DFT results

As measured, Al (Fm-3m) at ambient pressure has a volume of 16.41 Å³/atom (diffraction). SevenNet-0 (machine-learned potential) gives α-Al (at a pressure of 5 GPa) a volume of 15.6 Å³/atom.
As measured, Na3PS4 (P-421c) has a band gap of 4.05 eV (powder, UV-vis diffuse reflectance). GGA-PBEsol predicts that Na3PS4 (Pmn21) has a computed smallest direct gap of 2.818 eV.
r²SCAN predicts that MnCu3Zn4 (P4/mmm) (+0.75% (100) biaxial strain) (remark: doubtful) has a volume of 13.1 Å³/atom.
GGA-PBEsol gives PbSnSTe (P4/mmm) a volume of 28.7 Å³/atom.